Calculated properties

crystal & symmetry & case & measured & functional & remark & result \\
\hline
PdGe3O8 & Cmmm & temperature: 300 & - & r²SCAN & - & largest principal value of the r2SCAN BTE lattice thermal conductivity tensor at 300 K 52.75 W/(m·K); isotopically pure average lattice thermal conductivity at 300 K (r2SCAN, BTE) 41.40 W/(m·K); four-phonon scattering fraction for heat-carrying modes at 300 K from the Boltzmann transport equation with r2SCAN 4.0 %; κ-weighted median phonon MFP (r2SCAN, BTE, 300 K) 74.7 nm; r2SCAN phonon thermal conductivity in the a direction at 300 K from Boltzmann transport theory 31.02 W/(m·K); BTE-calculated b-direction phonon thermal conductivity κ$_{ph}$ at 300 K in r2SCAN 33.82 W/(m·K) \\
Be$_2$PN$_3$ & Imm2 & temperature: 300 & - & r²SCAN & - & largest principal value of the r2SCAN BTE lattice thermal conductivity tensor at 300 K 292.11 W/(m·K); isotopically pure average lattice thermal conductivity at 300 K (r2SCAN, BTE) 192.92 W/(m·K); four-phonon scattering fraction for heat-carrying modes at 300 K from the Boltzmann transport equation with r2SCAN 2.8 %; κ-weighted median phonon MFP (r2SCAN, BTE, 300 K) 138.1 nm; r2SCAN phonon thermal conductivity in the a direction at 300 K from Boltzmann transport theory 292.11 W/(m·K); BTE-calculated b-direction phonon thermal conductivity κ$_{ph}$ at 300 K in r2SCAN 145.70 W/(m·K) \\
SiTeS & I2$_1$2$_1$2$_1$ & temperature: 300 & - & r²SCAN+rVV10 & - & largest principal value of the r2SCAN BTE lattice thermal conductivity tensor at 300 K 4.82 W/(m·K); isotopically pure average lattice thermal conductivity at 300 K (r2SCAN, BTE) 3.94 W/(m·K); four-phonon scattering fraction for heat-carrying modes at 300 K from the Boltzmann transport equation with r2SCAN 20.5 %; κ-weighted median phonon MFP (r2SCAN, BTE, 300 K) 30.9 nm; r2SCAN phonon thermal conductivity in the a direction at 300 K from Boltzmann transport theory 3.12 W/(m·K); BTE-calculated b-direction phonon thermal conductivity κ$_{ph}$ at 300 K in r2SCAN 3.58 W/(m·K) \\
Be$_2$GeO$_4$ & I-4 & temperature: 300 & - & r²SCAN & - & largest principal value of the r2SCAN BTE lattice thermal conductivity tensor at 300 K 58.89 W/(m·K); isotopically pure average lattice thermal conductivity at 300 K (r2SCAN, BTE) 62.07 W/(m·K); four-phonon scattering fraction for heat-carrying modes at 300 K from the Boltzmann transport equation with r2SCAN 2.0 %; κ-weighted median phonon MFP (r2SCAN, BTE, 300 K) 218.7 nm; r2SCAN phonon thermal conductivity in the a direction at 300 K from Boltzmann transport theory 58.89 W/(m·K); BTE-calculated b-direction phonon thermal conductivity κ$_{ph}$ at 300 K in r2SCAN 58.89 W/(m·K) \\
columbite-type tin dioxide & - & temperature: 300 & SnO2 (rutile, P42/mnm): thermal conductivity = 55 W/(m K) (in the basal plane) & r²SCAN & - & largest principal value of the r2SCAN BTE lattice thermal conductivity tensor at 300 K 31.28 W/(m·K); isotopically pure average lattice thermal conductivity at 300 K (r2SCAN, BTE) 29.08 W/(m·K); four-phonon scattering fraction for heat-carrying modes at 300 K from the Boltzmann transport equation with r2SCAN 2.5 %; κ-weighted median phonon MFP (r2SCAN, BTE, 300 K) 96.5 nm; r2SCAN phonon thermal conductivity in the a direction at 300 K from Boltzmann transport theory 27.58 W/(m·K); BTE-calculated b-direction phonon thermal conductivity κ$_{ph}$ at 300 K in r2SCAN 25.12 W/(m·K) \\
CsAl3GeSb2 & P42/mmc & temperature: 300 & - & r²SCAN & - & largest principal value of the r2SCAN BTE lattice thermal conductivity tensor at 300 K 1.83 W/(m·K); isotopically pure average lattice thermal conductivity at 300 K (r2SCAN, BTE) 1.66 W/(m·K); four-phonon scattering fraction for heat-carrying modes at 300 K from the Boltzmann transport equation with r2SCAN 19.3 %; κ-weighted median phonon MFP (r2SCAN, BTE, 300 K) 8.9 nm; r2SCAN phonon thermal conductivity in the a direction at 300 K from Boltzmann transport theory 1.55 W/(m·K); BTE-calculated b-direction phonon thermal conductivity κ$_{ph}$ at 300 K in r2SCAN 1.55 W/(m·K) \\
ZrTiRu2Rh2Al2 & P-4m2 & temperature: 300 & - & r²SCAN & without scattering by electrons & largest principal value of the r2SCAN BTE lattice thermal conductivity tensor at 300 K 20.50 W/(m·K); isotopically pure average lattice thermal conductivity at 300 K (r2SCAN, BTE) 21.88 W/(m·K); r2SCAN phonon thermal conductivity in the a direction at 300 K from Boltzmann transport theory 20.19 W/(m·K); BTE-calculated b-direction phonon thermal conductivity κ$_{ph}$ at 300 K in r2SCAN 20.19 W/(m·K); r2SCAN BTE lattice thermal conductivity along c at 300 K 20.50 W/(m·K) \\
AlMg$_2$SbN$_4$ & I-4 & temperature: 300 & - & r²SCAN & - & largest principal value of the r2SCAN BTE lattice thermal conductivity tensor at 300 K 56.26 W/(m·K); isotopically pure average lattice thermal conductivity at 300 K (r2SCAN, BTE) 56.84 W/(m·K); four-phonon scattering fraction for heat-carrying modes at 300 K from the Boltzmann transport equation with r2SCAN 1.8 %; κ-weighted median phonon MFP (r2SCAN, BTE, 300 K) 203.6 nm; r2SCAN phonon thermal conductivity in the a direction at 300 K from Boltzmann transport theory 53.02 W/(m·K); BTE-calculated b-direction phonon thermal conductivity κ$_{ph}$ at 300 K in r2SCAN 53.02 W/(m·K) \\
In$_2$GeS & I-42d & temperature: 300 & - & r²SCAN & - & largest principal value of the r2SCAN BTE lattice thermal conductivity tensor at 300 K 8.11 W/(m·K); isotopically pure average lattice thermal conductivity at 300 K (r2SCAN, BTE) 8.10 W/(m·K); four-phonon scattering fraction for heat-carrying modes at 300 K from the Boltzmann transport equation with r2SCAN 20.1 %; κ-weighted median phonon MFP (r2SCAN, BTE, 300 K) 115.8 nm; r2SCAN phonon thermal conductivity in the a direction at 300 K from Boltzmann transport theory 8.11 W/(m·K); BTE-calculated b-direction phonon thermal conductivity κ$_{ph}$ at 300 K in r2SCAN 8.11 W/(m·K) \\
cesium metavanadate & Pbcm & temperature: 300 & - & r²SCAN & - & largest principal value of the r2SCAN BTE lattice thermal conductivity tensor at 300 K 1.68 W/(m·K); isotopically pure average lattice thermal conductivity at 300 K (r2SCAN, BTE) 0.92 W/(m·K); four-phonon scattering fraction for heat-carrying modes at 300 K from the Boltzmann transport equation with r2SCAN 34.5 %; κ-weighted median phonon MFP (r2SCAN, BTE, 300 K) 2.1 nm; r2SCAN phonon thermal conductivity in the a direction at 300 K from Boltzmann transport theory 0.44 W/(m·K); BTE-calculated b-direction phonon thermal conductivity κ$_{ph}$ at 300 K in r2SCAN 0.62 W/(m·K) \\
iron tetraphosphide & C222$_1$ & - & - & r²SCAN & - & largest principal value of the r2SCAN BTE lattice thermal conductivity tensor at 300 K 40.28 W/(m·K); increase in κ$_L$ from natural abundance to isotopically pure at 300 K in r2SCAN 0.8 % \\
ilmenite-type CuVO3 & R-3 & - & - & r²SCAN & - & largest principal value of the r2SCAN BTE lattice thermal conductivity tensor at 300 K 4.63 W/(m·K) \\
Zn$_2$O$_4$Te & P2$_1$3 & temperature: 300 & - & r²SCAN & - & largest principal value of the r2SCAN BTE lattice thermal conductivity tensor at 300 K 1.44 W/(m·K); isotopically pure average lattice thermal conductivity at 300 K (r2SCAN, BTE) 1.44 W/(m·K); four-phonon scattering fraction for heat-carrying modes at 300 K from the Boltzmann transport equation with r2SCAN 18.1 %; κ-weighted median phonon MFP (r2SCAN, BTE, 300 K) 24.3 nm; r2SCAN phonon thermal conductivity in the a direction at 300 K from Boltzmann transport theory 1.44 W/(m·K); BTE-calculated b-direction phonon thermal conductivity κ$_{ph}$ at 300 K in r2SCAN 1.44 W/(m·K) \\
Ru2SeS3 & P21 & temperature: 300 & - & r²SCAN & - & largest principal value of the r2SCAN BTE lattice thermal conductivity tensor at 300 K 21.10 W/(m·K); isotopically pure average lattice thermal conductivity at 300 K (r2SCAN, BTE) 20.98 W/(m·K); four-phonon scattering fraction for heat-carrying modes at 300 K from the Boltzmann transport equation with r2SCAN 1.9 %; κ-weighted median phonon MFP (r2SCAN, BTE, 300 K) 90.0 nm; r2SCAN phonon thermal conductivity in the a direction at 300 K from Boltzmann transport theory 19.96 W/(m·K); BTE-calculated b-direction phonon thermal conductivity κ$_{ph}$ at 300 K in r2SCAN 19.89 W/(m·K) \\
AlSiAs & P3m1 & temperature: 300 & - & r²SCAN & - & largest principal value of the r2SCAN BTE lattice thermal conductivity tensor at 300 K 70.29 W/(m·K); isotopically pure average lattice thermal conductivity at 300 K (r2SCAN, BTE) 63.95 W/(m·K); four-phonon scattering fraction for heat-carrying modes at 300 K from the Boltzmann transport equation with r2SCAN 8.2 %; κ-weighted median phonon MFP (r2SCAN, BTE, 300 K) 374.3 nm; r2SCAN phonon thermal conductivity in the a direction at 300 K from Boltzmann transport theory 70.29 W/(m·K); BTE-calculated b-direction phonon thermal conductivity κ$_{ph}$ at 300 K in r2SCAN 70.29 W/(m·K) \\
W$_2$SiS$_6$ & P-3m1 & temperature: 300 & - & r²SCAN+rVV10 & - & largest principal value of the r2SCAN BTE lattice thermal conductivity tensor at 300 K 124.33 W/(m·K); isotopically pure average lattice thermal conductivity at 300 K (r2SCAN, BTE) 104.29 W/(m·K); four-phonon scattering fraction for heat-carrying modes at 300 K from the Boltzmann transport equation with r2SCAN 5.0 %; κ-weighted median phonon MFP (r2SCAN, BTE, 300 K) 269.8 nm; r2SCAN phonon thermal conductivity in the a direction at 300 K from Boltzmann transport theory 124.33 W/(m·K); BTE-calculated b-direction phonon thermal conductivity κ$_{ph}$ at 300 K in r2SCAN 124.33 W/(m·K) \\
Cd2ZnO3 & Imm2 & - & - & r²SCAN & - & largest principal value of the r2SCAN BTE lattice thermal conductivity tensor at 300 K 12.37 W/(m·K); increase in κ$_L$ from natural abundance to isotopically pure at 300 K in r2SCAN 2.9 % \\
chalcopyrite-type CuPN$_2$ & - & temperature: 300 & - & r²SCAN & - & largest principal value of the r2SCAN BTE lattice thermal conductivity tensor at 300 K 17.05 W/(m·K); isotopically pure average lattice thermal conductivity at 300 K (r2SCAN, BTE) 15.14 W/(m·K); four-phonon scattering fraction for heat-carrying modes at 300 K from the Boltzmann transport equation with r2SCAN 18.1 %; κ-weighted median phonon MFP (r2SCAN, BTE, 300 K) 332.7 nm; r2SCAN phonon thermal conductivity in the a direction at 300 K from Boltzmann transport theory 14.12 W/(m·K); BTE-calculated b-direction phonon thermal conductivity κ$_{ph}$ at 300 K in r2SCAN 14.12 W/(m·K) \\
barium diselenide & C222$_1$ & temperature: 300 & - & r²SCAN+rVV10 & - & largest principal value of the r2SCAN BTE lattice thermal conductivity tensor at 300 K 1.52 W/(m·K); isotopically pure average lattice thermal conductivity at 300 K (r2SCAN, BTE) 1.33 W/(m·K); four-phonon scattering fraction for heat-carrying modes at 300 K from the Boltzmann transport equation with r2SCAN 11.3 %; κ-weighted median phonon MFP (r2SCAN, BTE, 300 K) 15.1 nm; r2SCAN phonon thermal conductivity in the a direction at 300 K from Boltzmann transport theory 1.19 W/(m·K); BTE-calculated b-direction phonon thermal conductivity κ$_{ph}$ at 300 K in r2SCAN 1.26 W/(m·K) \\
SnBe$_2$GeP$_4$ & I-4 & - & - & r²SCAN & - & largest principal value of the r2SCAN BTE lattice thermal conductivity tensor at 300 K 41.44 W/(m·K) \\
2H delafossite AlAuO$_2$ & - & temperature: 300 & - & r²SCAN & - & largest principal value of the r2SCAN BTE lattice thermal conductivity tensor at 300 K 39.63 W/(m·K); isotopically pure average lattice thermal conductivity at 300 K (r2SCAN, BTE) 38.12 W/(m·K); four-phonon scattering fraction for heat-carrying modes at 300 K from the Boltzmann transport equation with r2SCAN 11.7 %; κ-weighted median phonon MFP (r2SCAN, BTE, 300 K) 48.4 nm; r2SCAN phonon thermal conductivity in the a direction at 300 K from Boltzmann transport theory 39.63 W/(m·K); BTE-calculated b-direction phonon thermal conductivity κ$_{ph}$ at 300 K in r2SCAN 39.63 W/(m·K) \\
SnSrBa & F-43m & temperature: 300 & - & r²SCAN & - & largest principal value of the r2SCAN BTE lattice thermal conductivity tensor at 300 K 2.15 W/(m·K); isotopically pure average lattice thermal conductivity at 300 K (r2SCAN, BTE) 2.17 W/(m·K); four-phonon scattering fraction for heat-carrying modes at 300 K from the Boltzmann transport equation with r2SCAN 8.0 %; κ-weighted median phonon MFP (r2SCAN, BTE, 300 K) 25.0 nm; r2SCAN phonon thermal conductivity in the a direction at 300 K from Boltzmann transport theory 2.15 W/(m·K); BTE-calculated b-direction phonon thermal conductivity κ$_{ph}$ at 300 K in r2SCAN 2.15 W/(m·K) \\
strontium tungstate & I4$_1$/amd & temperature: 300 & SrWO4 (I41/a): thermal conductivity = 3.133 W/(m K) (in the basal plane, 303.15 K, laser flash diffusivity with DSC specific heat) & r²SCAN & - & largest principal value of the r2SCAN BTE lattice thermal conductivity tensor at 300 K 3.57 W/(m·K); isotopically pure average lattice thermal conductivity at 300 K (r2SCAN, BTE) 3.18 W/(m·K); four-phonon scattering fraction for heat-carrying modes at 300 K from the Boltzmann transport equation with r2SCAN 13.7 %; κ-weighted median phonon MFP (r2SCAN, BTE, 300 K) 21.1 nm; r2SCAN phonon thermal conductivity in the a direction at 300 K from Boltzmann transport theory 2.97 W/(m·K); BTE-calculated b-direction phonon thermal conductivity κ$_{ph}$ at 300 K in r2SCAN 2.97 W/(m·K) \\
Ta$_2$SiTe$_4$ & P-1 & temperature: 300 & - & r²SCAN+rVV10 & - & largest principal value of the r2SCAN BTE lattice thermal conductivity tensor at 300 K 19.32 W/(m·K); isotopically pure average lattice thermal conductivity at 300 K (r2SCAN, BTE) 13.47 W/(m·K); four-phonon scattering fraction for heat-carrying modes at 300 K from the Boltzmann transport equation with r2SCAN 2.5 %; κ-weighted median phonon MFP (r2SCAN, BTE, 300 K) 99.2 nm; r2SCAN phonon thermal conductivity in the a direction at 300 K from Boltzmann transport theory 19.32 W/(m·K); BTE-calculated b-direction phonon thermal conductivity κ$_{ph}$ at 300 K in r2SCAN 3.11 W/(m·K) \\
Ga$_2$ZnGeN$_4$ & Pc & - & - & r²SCAN & - & largest principal value of the r2SCAN BTE lattice thermal conductivity tensor at 300 K 97.49 W/(m·K) \\
rutile hafnium oxide & P4$_2$/mnm & temperature: 300 & HfO2 (phase not stated): thermal conductivity = 1.14 W/(m K) (298 to 698 K) & r²SCAN & - & largest principal value of the r2SCAN BTE lattice thermal conductivity tensor at 300 K 34.47 W/(m·K); isotopically pure average lattice thermal conductivity at 300 K (r2SCAN, BTE) 26.55 W/(m·K); four-phonon scattering fraction for heat-carrying modes at 300 K from the Boltzmann transport equation with r2SCAN 5.3 %; κ-weighted median phonon MFP (r2SCAN, BTE, 300 K) 54.5 nm; r2SCAN phonon thermal conductivity in the a direction at 300 K from Boltzmann transport theory 22.36 W/(m·K); BTE-calculated b-direction phonon thermal conductivity κ$_{ph}$ at 300 K in r2SCAN 22.36 W/(m·K) \\
YLF & I4$_1$/a & temperature: 300 & thermal conductivity = 5.3 W/(m K) (in the basal plane, 300 K) & r²SCAN & - & largest principal value of the r2SCAN BTE lattice thermal conductivity tensor at 300 K 6.78 W/(m·K); isotopically pure average lattice thermal conductivity at 300 K (r2SCAN, BTE) 5.66 W/(m·K); four-phonon scattering fraction for heat-carrying modes at 300 K from the Boltzmann transport equation with r2SCAN 7.0 %; κ-weighted median phonon MFP (r2SCAN, BTE, 300 K) 29.7 nm; r2SCAN phonon thermal conductivity in the a direction at 300 K from Boltzmann transport theory 5.08 W/(m·K); BTE-calculated b-direction phonon thermal conductivity κ$_{ph}$ at 300 K in r2SCAN 5.08 W/(m·K) \\
ZnCdHg$_2$Se$_4$ & I-42m & temperature: 300 & - & r²SCAN+rVV10 & - & largest principal value of the r2SCAN BTE lattice thermal conductivity tensor at 300 K 0.81 W/(m·K); isotopically pure average lattice thermal conductivity at 300 K (r2SCAN, BTE) 0.71 W/(m·K); 4-phonon to total scattering rate ratio τ$_{4ph}$⁻¹/τ$_{tot}$⁻¹ for heat-carrying modes at 300 K (r2SCAN with dispersion correction) 44 %; κ-weighted median phonon MFP (r2SCAN, BTE, 300 K) 5.7 nm; r2SCAN phonon thermal conductivity in the a direction at 300 K from Boltzmann transport theory 0.81 W/(m·K); BTE-calculated b-direction phonon thermal conductivity κ$_{ph}$ at 300 K in r2SCAN 0.81 W/(m·K) \\
Cs2NaInBi2 & Ibam & - & - & r²SCAN+rVV10 & - & largest principal value of the r2SCAN BTE lattice thermal conductivity tensor at 300 K 1.37 W/(m·K) \\
Pt$_3$CuO$_4$ & Pmna & temperature: 300 & - & r²SCAN+rVV10 & without scattering by spins & largest principal value of the r2SCAN BTE lattice thermal conductivity tensor at 300 K 61.94 W/(m·K); isotopically pure average lattice thermal conductivity at 300 K (r2SCAN, BTE) 52.65 W/(m·K); r2SCAN phonon thermal conductivity in the a direction at 300 K from Boltzmann transport theory 61.94 W/(m·K); BTE-calculated b-direction phonon thermal conductivity κ$_{ph}$ at 300 K in r2SCAN 38.08 W/(m·K); r2SCAN BTE lattice thermal conductivity along c at 300 K 54.09 W/(m·K) \\
CdGa2GeAs4 & I-42m & temperature: 300 & - & r²SCAN & - & largest principal value of the r2SCAN BTE lattice thermal conductivity tensor at 300 K 13.08 W/(m·K); isotopically pure average lattice thermal conductivity at 300 K (r2SCAN, BTE) 13.20 W/(m·K); four-phonon scattering fraction for heat-carrying modes at 300 K from the Boltzmann transport equation with r2SCAN 9.6 %; κ-weighted median phonon MFP (r2SCAN, BTE, 300 K) 196.3 nm; r2SCAN phonon thermal conductivity in the a direction at 300 K from Boltzmann transport theory 13.08 W/(m·K); BTE-calculated b-direction phonon thermal conductivity κ$_{ph}$ at 300 K in r2SCAN 13.08 W/(m·K) \\
SnCd$_3$Cs$_2$Se$_6$ & C2/c & temperature: 300 & - & r²SCAN+rVV10 & - & largest principal value of the r2SCAN BTE lattice thermal conductivity tensor at 300 K 0.35 W/(m·K); isotopically pure average lattice thermal conductivity at 300 K (r2SCAN, BTE) 0.31 W/(m·K); four-phonon scattering fraction for heat-carrying modes at 300 K from the Boltzmann transport equation with r2SCAN 31.3 %; κ-weighted median phonon MFP (r2SCAN, BTE, 300 K) 3.0 nm; r2SCAN phonon thermal conductivity in the a direction at 300 K from Boltzmann transport theory 0.35 W/(m·K); BTE-calculated b-direction phonon thermal conductivity κ$_{ph}$ at 300 K in r2SCAN 0.34 W/(m·K) \\